Compound; Space group; System; Theory; Incompressibility [GPa]; expt.
brucite (MDH); -; -; r²SCANh, Reuss's bound, as under hydrostatic pressure; 47; bulk modulus 39.6 GPa (brucite)
α-caesium lead chloride; -; -; HSE; 23; bulk modulus 20.5 GPa (cubic perovskite, single crystal, 323 K, adiabatic, Hill average from single-crystal elastic constants, ultrasonic pulse)
Be; P63/mmc; -; PET-OMAD, Reuss's bound at 300 K, on a structure that the potential relaxed and DFT didn't; 103; bulk modulus 115.1 GPa
InVO4 (indium orthovanadate); Cmcm; -; HSEsol; 93; bulk modulus 69 GPa (powder, synchrotron X-ray diffraction in a diamond-anvil cell)
hcp elemental cadmium; -; -; GGA-PBE; 42; bulk modulus 47.1 GPa
Ba2YCu4O8 (Y-124); Cmmm; -; LAK; 111; bulk modulus 120 GPa (adiabatic)
sinoite (disilicon dinitride oxide); -; -; HSE06+D3; 123; -
NaBrO3 (sodium bromate); P213; -; BEEF-vdW; 24; bulk modulus 30.9 GPa (single crystal, 298 K, from single-crystal elastic constants)
fluorite-type plumbous fluoride; -; -; BLYP; 62; bulk modulus 61.1 GPa (cubic, 300 K)
α-titanium; P63/mmc; -; MS2; 122; bulk modulus 105 GPa (hexagonal)
cyanospinel dipotassium tetracyanozincate; -; -; revPBE; 14; -
perovskite potassium trifluorocobaltate(II); Pm-3m; -; PBE+U; 69; bulk modulus 75.19 GPa (perovskite, 298 K, isothermal, ultrasonic pulse)
c-boron monoarsenide; -; -; PET-OMat, Reuss's bound at 300 K, on a structure that the potential relaxed and DFT didn't; 124; bulk modulus 148 GPa (zinc blende)
CuCrO2 (copper(I) chromite); R-3m; -; revPBE; 142; bulk modulus 156 GPa (delafossite, rhombohedral, powder, high-pressure XRD)
cubic diamond (carbon); -; r²SCAN-relaxed geometry; RPA; 453; bulk modulus 460 GPa (diamond)
titanite-type CaSi2O5; C2/c; -; vdW-DF2, Reuss's bound, as under hydrostatic pressure; 150; bulk modulus 178.2 GPa (single crystal, single-crystal X-ray diffraction to 5.9 GPa)
CsCl-type caesium iodide; Pm-3m; -; r²SCAN; 12; bulk modulus 11.9 GPa (CsCl structure, from equation-of-state fit, high-pressure X-ray diffraction)
CaSnO3; Pnma; -; r²SCAN0; 182; bulk modulus 162.6 GPa (single crystal, single-crystal X-ray diffraction under pressure)
akimotoite (MgSiO3); R-3; -; rev-vdW-DF2; 196; bulk modulus 219 GPa (single crystal, high-pressure single-crystal X-ray diffraction)
honeycomb lithium iridate; -; -; B3LYP; 125; bulk modulus 106 GPa (single crystal, synchrotron single-crystal XRD to 3.8 GPa)
MAX-phase V2GeC; -; -; HSE06+D3; 241; bulk modulus 165 GPa (MAX phase)
reedmergnerite (NaSi3BO8); -; -; vdW-DF2, Reuss's bound, as under hydrostatic pressure; 72; bulk modulus 68.7 GPa (triclinic feldspar, B ordered in T1o, high-pressure powder X-ray diffraction)
CuMnO2; C2/m; -; PBEsol, Reuss's bound, as under hydrostatic pressure; 102; bulk modulus 116 GPa (monoclinic distorted delafossite, powder, synchrotron XRD in diamond anvil cell)
beta-silver monoiodide; P63mc; -; revPBE; 21; bulk modulus 24 GPa (295 K)